{"compound": "Ga2B3N3Sb2", "space_group": "Cm", "method": "PET-MAD-S 1.6 (machine-learned potential)", "volume [Å³ per atom]": 13.7}
{"compound": "HfZrO4", "space_group": "Cmmm", "system": "pressure: 12 GPa", "method": "LDA", "volume [Å³ per atom]": 11.6}
{"compound": "clausthalite (PbSe)", "system": "(001) plane strained biaxially by -1%", "method": "revTPSS", "volume [Å³ per atom]": 28.5, "experiment": "unstrained PbSe (Fm-3m): volume = 28.45 Å³/atom (120 K, diffraction)"}
{"compound": "SrTiO3", "space_group": "Amm2", "method": "CHGNet 0.3.0 (machine-learned potential)", "volume [Å³ per atom]": 12.4, "experiment": "SrTiO3 (Pm-3m): volume = 11.85 Å³/atom (diffraction)"}